{"compound": "AsCo2LaSb", "space_group": "Fmm2", "method": "DFT (r2SCAN)", "density [g/cm³]": 8.004, "mean distance to the nearest neighbour [Å]": 2.542, "mean distance from As to its 4 nearest neighbours [Å]": 2.332, "mean distance from Sb to its 4 nearest neighbours [Å]": 2.503}
{"compound": "ordered Ba0.5Sr0.5TeO3", "space_group": "R-3", "method": "hybrid DFT (HSE06)", "formation energy [eV/atom]": -1.85}
{"compound": "InZn3Zr4", "space_group": "P4/mmm", "method": "DFT (r2SCAN)", "phonon-limited resistivity at 300 K [μΩ cm]": 38.3}
{"compound": "O3PbSn", "space_group": "R-3c", "method": "hybrid DFT (HSE06)", "theoretical smallest direct gap [eV]": 3.885, "experiment": "O3PbSn (Fd-3m): band gap = 2.8 eV (powder, UV-vis diffuse reflectance)"}